DFT results

## BiTe in Fm-3m
DFT (LDA) results
calculated bandgap energy: 0.00 eV

## SbAlP2 in P-4m2
DFT (LDA) results
calculated bandgap energy: 0.00 eV

## As1 Bi1 Se2 in P3m1
DFT-HSE06 results
calculated bandgap energy: 0.00 eV

## PtNi3Ge2Si2 in Pm, +2% uniaxial strain along [001]
DFT-PBEsol results
calculated bandgap energy: 0.00 eV

## LiAsSe2 in C2/m, started as C2/m
DFT-HSE06 results
calculated bandgap energy: 0.29 eV
expt.: LiAsSe2 (Cc): band gap 1.06 eV (powder)

## O5 Ta2 in I4/mmm, at 5 GPa
DFT-PBE results
calculated bandgap energy: 1.76 eV
expt.: O5 Ta2 (phase not stated) at ambient pressure: band gap 4.2 eV (300 K)

## Ca2 Mg1 O6 Zn3 in R3, (0001) biaxial strain, ε = -3%
HSE06@PBE results
calculated bandgap energy: 3.42 eV

## rock salt CaSe in Fm3̄m
WC results
calculated bandgap energy: 1.89 eV
expt.: band gap 3.85 eV (NaCl structure, 2 K, indirect, X-Gamma)

## Cu2 Mg1 O4 in Fd3̄m
DFT-r2SCAN results
calculated bandgap energy: 0.55 eV

## RbCaF3 in Pm-3m
PBE0@PBE results
calculated bandgap energy: 9.50 eV
expt.: band gap 10.9 eV

## In1 O4 Sc1 Zn1 in R3m
DFT-HSE06 results
calculated bandgap energy: 3.60 eV

## Ge1 N8 Si5 in Pm, (010) biaxial strain, ε = +0.8%
HSE06@PBE results
calculated bandgap energy: 5.65 eV

## Ba3 O5 Ti1 in I4/mcm
B3LYP results
calculated bandgap energy: 4.48 eV

## Cd2 O8 S1 Se1 in Amm2, lattice parameters set to Cu₂SeSO₈ values
DFT (LDA) results
calculated bandgap energy: 2.53 eV

## Ge1 Hf1 O8 Si1 Zr1 in P1̄
DFT-r2SCAN results
calculated bandgap energy: 2.05 eV

## cubic perovskite SrTiO₃, (001) biaxial strain, ε = +3%
DFT-HSE06 results
calculated bandgap energy: 3.12 eV
expt.: unstrained SrTiO3 (cubic perovskite, Pm-3m): band gap 3.18 eV

## Mo1 S1 Se1 in P3̄m1, lattice parameters set to HfSSe values
DFT (LDA) results
calculated bandgap energy: 0.00 eV
expt.: Mo1 S1 Se1 (P3m1): optical gap 1.68 eV (film, 1 layer, photoluminescence)

## HfZrTiN3 in P3m1, +2.4% biaxial strain in the (0001) plane
DFT-r2SCAN results
calculated bandgap energy: 0.00 eV

## WMoS4 in P-3m1
DFT-HSE06 results
calculated bandgap energy: 1.35 eV
expt.: WMoS4 (alloy, P63/mmc): band gap 1.4 eV (photoluminescence at ambient conditions)

## Ag1 Br6 K2 Sb1 in Fm3̄m, at 4 GPa
DFT-r2SCAN results
calculated bandgap energy: 0.75 eV

## Ni2 S1 Se1 in P6̄m2, at 1.5 GPa
SCAN results
calculated bandgap energy: 0.00 eV

## NbSiCSn in Pmm2
PBE+SOC results
calculated bandgap energy: 0.00 eV

## cubic ZrO2 in Fm-3m
vdW-DF-cx results
calculated bandgap energy: 3.26 eV
expt.: band gap 5.8 eV (cubic fluorite, indirect)

## wurtzite AlP, lattice parameters set to GaP values
GW (G₀W₀@PBE) results
calculated bandgap energy: 2.79 eV
expt.: unstrained AlP (F-43m): band gap 2.45 eV (300 K, indirect absorption edge)

## Nb1 O4 W1 in Cmmm, (001) biaxial strain, ε = +1%
DFT-PBE results
calculated bandgap energy: 0.00 eV

## Ag1 B2 Li1 in P6̄m2, at 6 GPa
DFT-r2SCAN results
calculated bandgap energy: 0.00 eV

## Mg2 S6 Ti1 Zr1 in R3, -3% axial strain along [112̄0] at fixed cross-section
GLLB-SC results
calculated bandgap energy: 1.92 eV

## 2H-GaP
GW (G₀W₀@PBE) results
calculated bandgap energy: 2.01 eV
expt.: GaP (P63mc): band gap 2.19 eV (nanostructure, film, 10 K, photoluminescence excitation)

## CuGaOSe in R3m, at 3 GPa
WC results
calculated bandgap energy: 0.00 eV

## Br2 Cl1 K1 in P4/mmm
HSE06@PBE results
calculated bandgap energy: 2.76 eV

## SnSi3Ge4 in Amm2, +2.4% shear strain between [100] and [001]
GFN1-xTB (tight binding) results
calculated bandgap energy: 0.00 eV

## Ba1 O6 Sr1 Zr2 in Amm2
PBE+U results
calculated bandgap energy: 3.22 eV